Simulation summary

With MACE-MPA-0 (machine-learned potential), we obtain for ordered Sr0.5Ba0.5RuO3 (space group P4/mmm) a V/N of 13.0 A^3/atom.
With PET-OMAD-S (machine-learned potential), we obtain for ilmenite-type LiNbO3 (space group R-3) a V/N of 11.0 A^3/atom. Experiment gives LiNbO3 (R-3) a volume of 11.26 Å³/atom (diffraction).
Calculations on B20 CoSi (space group P213) with PBEsol yield a V/N of 10.6 A^3/atom.
With PET-OMat-S (machine-learned potential), we obtain for V2BiTaO10 (space group Pm) (at 4 GPa) a V/N of 13.8 A^3/atom.
Calculations on W3MoS2Se6 (space group P3m1) (+0.8% biaxial strain in the (0001) plane) with PBE+D3(BJ) yield a V/N of 19.4 A^3/atom.
With PBE, we obtain for ordered PtNiGe0.5Si1.5 (space group Pm) (-1.6% biaxial strain in the (100) plane) a V/N of 14.0 A^3/atom.
With PET-OMAD-S (machine-learned potential), we obtain for fluorite MgF2 (space group Fm-3m) a V/N of 10.0 A^3/atom. Measurements on MgF2 (P42/mnm) find a volume of 10.88 Å³/atom (diffraction).
Calculations on cinnabar-type HgSe (space group P3121) (+4.5% biaxial strain in the (10-10) plane) with MACE-MPA-0 (machine-learned potential) yield a V/N of 30.2 A^3/atom. In the lab, unstrained HgSe (F-43m) shows a volume of 28.15 Å³/atom (diffraction).
With MACE-MPA-0 (machine-learned potential), we obtain for CuAu-ordered In0.5Ga0.5P a V/N of 23.8 A^3/atom.
Calculations on Cu6Au (space group R-3m) with RPBE yield a V/N of 13.6 A^3/atom.
With PBE, we obtain for Ti2SnSrO6 (space group P4/mmm) a V/N of 12.4 A^3/atom.
Calculations on AuAg (space group R-3m) with EAM (force field) yield a V/N of 16.8 A^3/atom.
Calculations on ordered Mg0.5Hg0.5Se (space group R3m) (-2% biaxial strain in the (10-10) plane) with PBEsol yield a V/N of 27.7 A^3/atom.
Calculations on cuprite Cu2O (+2% uniaxial strain along [110]) with MACE-MPA-0 (machine-learned potential) yield a V/N of 13.2 A^3/atom. As measured, unstrained Cu2O (Pn-3m) has a volume of 12.97 Å³/atom (diffraction).
Calculations on SnSi5C6 (space group C2) (+2.4% biaxial strain in the (100) plane) with r²SCAN yield a V/N of 11.6 A^3/atom.
Calculations on NaGaP2S7 (space group C2) with PBE yield a V/N of 25.4 A^3/atom.